SevenNet-l3i5 (machine-learned potential) predicts that BaSrTa2O6 (P4/mmm) (remark: without LO-TO splitting) has a highest-frequency Γ mode without LO–TO splitting of 603 cm^-1.
r2SCAN predicts that Hf2 N5 Ti2 W1 (Imm2) has an average volume per atom of 10.5 Å3/atom.
SevenNet-0 (machine-learned potential) gives Nb1 O6 Ru1 Sr2 (C2/m) an average volume per atom of 13.0 Å3/atom.
LDA gives ordered Zr0.25Ti0.75Si (Pmmm) a ρ_calc of 4.919 g/cm^3, a mean nearest-neighbor separation of 2.607 Å, a cell length a of 3.641 Å, a b of 4.241 Å, a c-axis length of 7.589 Å and a mean bond length between the Zr site and its 12 nearest neighbours of 2.787 Å.
SCAN gives C5 W6 (C2/m) (remark: doubtful: it includes the strain energy of another functional's geometry) an E_f of 0.21 eV/atom.
PBEsol predicts that ordered PdGe0.25Si0.75 (Pm) (+3.6% (001) biaxial strain, out-of-plane dimension fixed) has a mean nearest-neighbor separation of 2.478 Å, a shortest center-to-vertex distance in the Ge coordination polyhedron of 2.542 Å and a maximum distance from Ge to its first-shell neighbors of 2.961 Å.
PBEsol gives Cu3 Pt1 (C2/m) (+4.5% shear deformation between [100] and [010]) a density of electronic states g(E) within roughly 0.2 eV on either side of the Fermi level of 0.361 states/eV per atom, an average band velocity magnitude at EF of 6.714 10⁵ m/s, an energy difference ΔE with respect to the unstrained lattice of 4.550 meV atom⁻¹ and a shear stress component of 2.665 GPa.
PBE gives N2 V1 Zr1 (P4/mmm) (remark: doubtful: it includes the strain energy of another functional's geometry) an E_f of -1.23 eV/atom.
SevenNet-l3i5 (machine-learned potential) gives Co3 Ge1 Ru1 Si3 (R3) an average volume per atom of 11.9 Å3/atom.
SevenNet-0+D3(BJ) (machine-learned potential) gives O6 Pb2 Sc1 Ta1 (Amm2) (under biaxial strain of +3% in the (100) plane) an energy difference ΔE with respect to the unstrained lattice of 12.18 meV atom⁻¹ and a mean in-plane stress σ∥ (positive = tensile) of 4.174 GPa.
PBE gives a 2D slab of ordered W0.5Mo0.5S2 (biaxial in-plane strain ε = +1%) (remark: without LO-TO splitting) a highest-frequency Γ mode without LO–TO splitting of 442 cm^-1.
MS2 predicts that TiO2 (Fd-3m) has a conduction-band effective mass of 1.01 m0. When TiO2 (anatase, I41/amd) is measured, the electron mass is 1 m_e (single crystal).
PBE+U gives As2 K2 Ni1 O7 (P2_12_12) a maximum spin magnetic moment on a single atom of 1.800 Bohr magnetons.
PBE+U predicts that Al1 Fe1 Mg3 O6 (R3m) has a total magnetic moment per atom of 0.00 μB per atom.
SCAN predicts that Hf1 Si8 Ti2 Zr1 (Amm2) (under biaxial strain of -1% in the (001) plane) has a density of electronic states g(E) within roughly 0.4 eV on either side of the Fermi level of 0.239 states/eV per atom.
PW91 gives HfN (F-43m) (-1.2% biaxial strain in the (001) plane) a density of electronic states g(E) within roughly 0.2 eV on either side of the Fermi level of 0.325 states/eV per atom, an average band velocity magnitude at EF of 7.340 10⁵ m/s, an energy difference ΔE with respect to the unstrained lattice of 4.152 meV atom⁻¹ and a mean in-plane stress σ∥ (positive = tensile) of -3.701 GPa.
PW91 gives ordered Mg0.4Zn0.6O (Imm2) (under biaxial strain of +3.6% in the (010) plane) a computed band gap Eg of 1.38 eV. In the lab, Mg0.4Zn0.6O (alloy, wurtzite, P63mc) shows an optical gap of 4.35 eV (film, 298 K, direct-gap plot, excitonic edge, barrier layer, optical transmittance).
GFN1-xTB (tight binding) gives In3Ga2P5 (I-4m2) an average volume per atom of 24.6 Å3/atom.
PET-MAD-S 1.6 (machine-learned potential) predicts that C2 Mo3 N2 Nb1 (Pmm2) has an average volume per atom of 10.5 Å3/atom.
LDA gives TaNbN (Cm) (+1.6% biaxial strain in the (001) plane, other dimensions held) a density of electronic states g(E) within roughly 0.2 eV on either side of the Fermi level of 0.395 states/eV per atom.
PBE+U predicts that Ag1 Fe1 O4 Ti1 (Imma) has a total magnetic moment per atom of 0.00 μB per atom.
MACE-MPA-0 (machine-learned potential) predicts that N3 V2 Zr1 (C2/m) has an E_f of -1.24 eV/atom.
PBEsol predicts that MgHg3Zn4S8 (Pm) has a hole effective mass mh* harmonically averaged over directions of 0.334 m0.
PET-OMat-S (machine-learned potential) predicts that Ge1 N4 Sn2 (P2_1/m) (+3% axial strain along [001] at fixed cross-section) has an energy difference ΔE with respect to the unstrained lattice of 8.348 meV atom⁻¹ and a uniaxial stress (+ tensile, − compressive) of 5.697 GPa.
PET-MAD-S 1.6 (machine-learned potential) gives YInGa2N4 (Pmmm) (at 5 GPa) an average volume per atom of 11.4 Å3/atom.
LDA predicts that Al1 N2 Y1 (P3m1) has a computed min. direct gap of 2.588 eV.
r2SCAN gives KCu4In6 (P-6m2) (on the lattice of KAu4In6) a mean nearest-neighbor separation of 2.852 Å and a mean first-shell distance at the Cu site of 2.834 Å.
PBE predicts that Ag1 Bi1 Li2 (Cmcm) has an E_f of -0.34 eV/atom.
r2SCAN gives Ge1 La1 Nb1 O8 Si1 (I-4m2) an E_f of -2.73 eV/atom.
rev-vdW-DF2 gives Co1 Ge2 Mn2 Ni1 (P-6m2) a density of electronic states g(E) within roughly 0.2 eV on either side of the Fermi level of 0.779 states/eV per atom, a spin polarisation near the Fermi level of -18.04 % and a maximum spin magnetic moment on a single atom of 2.608 Bohr magnetons.
r2SCAN predicts that C1 Mo4 N3 Ti8 (P-3m1) (under an applied pressure of 8 GPa) has a cell length a of 2.887 Å, a c-axis length of 28.11 Å, a ρ_calc of 6.717 g/cm^3, a mean nearest-neighbor separation of 2.255 Å, a shortest center-to-vertex distance in the Mo coordination polyhedron of 2.835 Å and a maximum distance from Mo to its first-shell neighbors of 2.887 Å.
PBEsol predicts that Co4N (tetracobalt nitride) (Pm-3m) ([111] axis strained uniaxially by +1.6%) has a cell length a of 3.676 Å, a ρ_calc of 8.352 g/cm^3, a mean nearest-neighbor separation of 1.986 Å, a shortest center-to-vertex distance in the N coordination polyhedron of 1.838 Å, a maximum distance from N to its first-shell neighbors of 1.838 Å and an average strain perpendicular to the loading direction of -0.539 %. When unstrained Co4N (Pm-3m) is measured, a = 3.738 Å.